LiOH·H2O (C2/m): theory against experiment

Density: experiment: 1.51 g/cm³ (293 K); 1.5 g/cm³ | calculated: optB86b-vdW 1.53 g/cm³; rev-vdW-DF2 1.52 g/cm³; HSE06 1.51 g/cm³; r2SCAN 1.55 g/cm³; HSE06+D3 1.597 g/cm³; r2SCAN+D4 1.57 g/cm³; r2SCAN+rVV10 1.59 g/cm³
Volume: experiment: 7.59 Å³/atom (diffraction) | calculated: SevenNet-0+D3(BJ) (machine-learned potential) 7.422 Å³/atom; r2SCAN+D3(BJ) 7.146 Å³/atom; PBEsol+D3 6.943 Å³/atom; r2SCAN 7.48 Å³/atom; PET-OMat-S+D3(BJ) (machine-learned potential) 7.403 Å³/atom; rVV10 7.603 Å³/atom; optB86b-vdW 7.58 Å³/atom; r2SCAN+rVV10 7.32 Å³/atom; r2SCAN+D4 7.38 Å³/atom; rev-vdW-DF2 7.537 Å³/atom; MACE-MPA-0+D3(BJ) (machine-learned potential) 7.769 Å³/atom; HSE06 7.67 Å³/atom; LDA 6.735 Å³/atom; HSE06+D3 7.27 Å³/atom
Highest zone-center phonon (calculated without LO-TO splitting): experiment: 3570 cm⁻¹ (diffuse-reflectance infrared spectroscopy) | calculated: r2SCAN+rVV10 3723 cm⁻¹
Formation energy: experiment: -188.77 kcal/mol for LiOH(H2O), or -1.3643 eV/atom (formation enthalpy, single crystal, 298 K); -788.01 kJ/mol for LiOH(H2O), or -1.3612 eV/atom (formation enthalpy, 298.15 K); -790.5 kJ/mol for LiOH(H2O), or -1.365 eV/atom (formation enthalpy, 298 K) | calculated: rVV10 -1.379 eV/atom; rev-vdW-DF2 -1.347 eV/atom; SevenNet-0+D3(BJ) (machine-learned potential) -1.406 eV/atom; RPA@r2SCAN -1.353 eV/atom; PBEsol+D3 -1.492 eV/atom; MACE-MPA-0+D3(BJ) (machine-learned potential) -1.506 eV/atom; optB86b-vdW -1.349 eV/atom; r2SCAN -1.361 eV/atom; r2SCAN+D4 -1.383 eV/atom; HSE06+D3 -1.385 eV/atom; r2SCAN+D3(BJ) -1.414 eV/atom; HSE06 -1.344 eV/atom; r2SCAN+rVV10 -1.388 eV/atom